Simulation summary

Formula, Space group, System, Theory, Calculated band gap [eV], measured
CsCl-type TlBr, Pm-3m, -, r²SCAN, 2.3, band gap = 2.68 eV
orthorhombic Hf3SiO8, "Pmm2, no. 25", cell parameters taken from Hf3TiO8, GGA-PBEsol, 2.3, -
cubic ZrHfSnPbO6, "F-43m, no. 216", -, vdW-DF2, 2.2, -
cubic TiPbO3, "Pm-3m, no. 221", -, RPBE, 1.7, -
tetragonal Ga5PAs4, "I-4, no. 82", (001)-plane biaxial strain: -1.5%, PBE0, 2.0, "unstrained Ga5PAs4 (alloy, F-43m): band gap = 1.62 eV (300 K)"
rhombohedral Hf2CN, "R-3m, no. 166", under uniaxial strain of +2% in the [0001] direction, vdW-DF-cx, 0.0, -
orthorhombic CuNiV, "Imm2, no. 44", under uniaxial strain of +3% in the [001] direction, vdW-DF-cx, 0.0, -
tetragonal WSiC2, "P-4m2, no. 115", -, SCAN, 0.0, -